First-principles data

monoclinic Rb2KGe3Cl9 (space group P21/m)
functional: r2SCAN+rVV10
volume: 28.9 Å³/atom

tetragonal YInGa2 (space group P4/mmm)
functional: r2SCAN
volume: 21.0 Å³/atom

trigonal Cr2SeCl2 (space group P-3m1)
functional: r2SCAN+rVV10
volume: 20.4 Å³/atom

tetragonal AgTiI5 (space group I-4)
functional: r2SCAN+rVV10
volume: 37.6 Å³/atom

trigonal Co3Al2Si4 (space group P-3m1)
functional: r2SCAN
volume: 13.2 Å³/atom

orthorhombic NaLaSnSe4 (space group Pmc21)
functional: r2SCAN+rVV10
volume: 26.6 Å³/atom

alpha-strontium aluminate
functional: r2SCAN
volume: 13.7 Å³/atom
expt.: volume 13.71 Å³/atom (diffraction)

trigonal ThOsI (space group P-3m1)
functional: PBEsol
volume: 30.9 Å³/atom

trigonal RbPbBO3 (space group P3)
functional: r2SCAN
volume: 20.6 Å³/atom

Li3PdAl (space group R3m)
functional: r2SCAN
volume: 14.7 Å³/atom

BeHCl (space group P212121)
functional: r2SCAN
volume: 14.0 Å³/atom

CaMg4Pd (space group Pmma)
functional: r2SCAN
volume: 23.5 Å³/atom

orthorhombic chromium monophosphide (space group Pnma)
functional: r2SCAN
volume: 13.9 Å³/atom
expt.: volume 12.47 Å³/atom (diffraction)

tetragonal BaCu2Sb2 (space group I4/mmm)
functional: r2SCAN
volume: 23.8 Å³/atom

chalcopyrite NaPN2 (space group I-42d)
functional: r2SCAN
volume: 10.8 Å³/atom
expt.: volume 10.78 Å³/atom (diffraction)

CuSiSe2Br (space group Pmn21)
functional: r2SCAN+D4
volume: 23.9 Å³/atom

Li2CeBr6 (space group C2/m)
functional: r2SCAN+rVV10
volume: 28.4 Å³/atom

monoclinic SrB2S4 (space group Cc)
functional: r2SCAN
volume: 22.1 Å³/atom
expt.: SrB2S4 (R-3): volume 21.93 Å³/atom (diffraction)

hexagonal CaWAs2 (space group P63/mmc)
functional: r2SCAN
volume: 20.1 Å³/atom

tetragonal CaSnS2 (space group P4/mmm)
functional: r2SCAN+rVV10
volume: 23.6 Å³/atom

triclinic SrS4O13 (space group P1)
functional: r2SCAN+rVV10
volume: 14.2 Å³/atom

LaHgAlSe4 (space group Ama2)
functional: r2SCAN
volume: 26.8 Å³/atom

tetragonal rubidium cadmium bromide (space group I4/mcm)
functional: r2SCAN+rVV10
volume: 31.8 Å³/atom

RbAg3S2 (space group P-3m1)
functional: r2SCAN
volume: 29.0 Å³/atom
expt.: RbAg3S2 (C2/m): volume 23.08 Å³/atom (diffraction)